Ni$_{3}$Cu$_{3}$Sn$_{2}$ (No. 6) (-3% [001] uniaxial strain) was studied in PBE, where its volume equals 13.6 Å^3/atom.
Dy8CoGa2Al (Cmc21) was studied in PBE, where its volume equals 25.3 Å^3/atom.
Nb$_{2}$Mo$_{2}$Se$_{7}$Te (No. 156) was studied in PBE+D3(BJ), where its volume equals 21.0 Å^3/atom.
Within LDA, SrCaO$_{2}$ (No. 166) (-1.2% [0001] uniaxial strain) is found to have a volume of 14.6 Å^3/atom.
FeCoGa$_{2}$ (No. 26) was studied in SevenNet-0 (machine-learned potential), where its volume equals 12.7 Å^3/atom.
Within MACE-MPA-0 (machine-learned potential), TaNbW$_{2}$ (No. 10) (biaxially strained by +1% in the (001) plane) is found to have a volume of 17.1 Å^3/atom.
Within r²SCAN, RbAgO (No. 139) (biaxially strained by -0.5% in the (001) plane) is found to have a volume of 24.2 Å^3/atom. As measured, unstrained RbAgO (I4/mmm) has a volume of 23.74 Å³/atom (diffraction).
Within PBEsol, TaNbO$_{5}$ (No. 65) is found to have a volume of 18.8 Å^3/atom.
boron phosphide (BP) (No. 187) was studied in LDA, where its volume equals 15.5 Å^3/atom. Measurements on BP (F-43m) find a volume of 11.77 Å³/atom (diffraction).
ZrW3Si4 (Cmc21) was studied in MACE-MPA-0 (machine-learned potential), where its volume equals 15.1 Å^3/atom.
wurtzite boron nitride (-1.5% [11$\bar{2}$0] uniaxial strain) was studied in non-SCC DFTB (tight binding), where its volume equals 6.3 Å^3/atom. Measurements on unstrained BN (F-43m) find a volume of 5.91 Å³/atom (diffraction).
glaserite-type K$_{3}$NaCr$_{2}$O$_{8}$ (+2% [0001] uniaxial strain) was studied in PBEsol, where its volume equals 15.9 Å^3/atom. As measured, unstrained K3NaCr2O8 (P-3m1) has a volume of 15.97 Å³/atom (diffraction).